C4H12Br4FeP (F-43m, #216) by SevenNet-l3i5+D3(BJ) (machine-learned potential) -> E_f -0.41 eV per atom
Zn3S2Se (R3m) by r²SCAN -> a-axis lattice constant 3.872 Å, c 28.57 Å, volumetric mass density 4.556 g/cm³, avg. NN distance r_NN 2.351 Å
Pd5PbAs (P4/mmm), -2.4% biaxial strain in the (001) plane by r²SCAN -> reflectance at 589 nm 64.96 %, refractive index at a wavelength of 589 nm 2.970, extinction coefficient at 589 nm 4.260, refractive index at a wavelength of 193 nm 1.490, extinction coefficient at 193 nm 1.760
SiO2 (I41/amd) by GGA-PBEsol (remark: doubtful) -> hole effective mass m_h* harmonically averaged over directions 2.459 m₀
AuCu2Te6 (P-31m, #162) by OFR2 -> E_f -0.05 eV per atom
Re8V (I4/mmm, #139) by r²SCAN -> volumetric mass density 19.44 g/cm³, avg. NN distance r_NN 2.642 Å, a-axis lattice constant 9.265 Å, c 3.065 Å, average distance from the Re site to its 8 nearest neighbors 2.674 Å
Ru3SrBa2O9 (R-3m, #166) by rVV10 -> density of states within about 0.4 eV of the Fermi energy 0.611 states/eV per atom
InHf3C (Cmcm, #63) by r2SCAN+SOC (remark: doubtful: it includes the strain energy of another functional's geometry) -> E_f -0.67 eV per atom
TaMg3Se4 (Cmmm, #65) by MACE-MPA-0 (machine-learned potential) -> bulk elastic modulus 71 GPa
Au3AsSeS2 (Cm, #8) by rev-vdW-DF2 (remark: doubtful: the gap is so narrow that the bands may be crossed or inverted) -> calculated minimum direct energy gap 0.830 eV
NiBiO4 (I41md) by GGA-PBEsol -> magnetic moment per atom 0.14 μB per atom
Cl (Pbca), at 4 GPa by r2SCAN+D3(BJ) -> average volume per atom 22.0 Å³ per atom [measured: Cl (Cmce) at ambient pressure: volume 28.86 Å³/atom (113 K, diffraction)]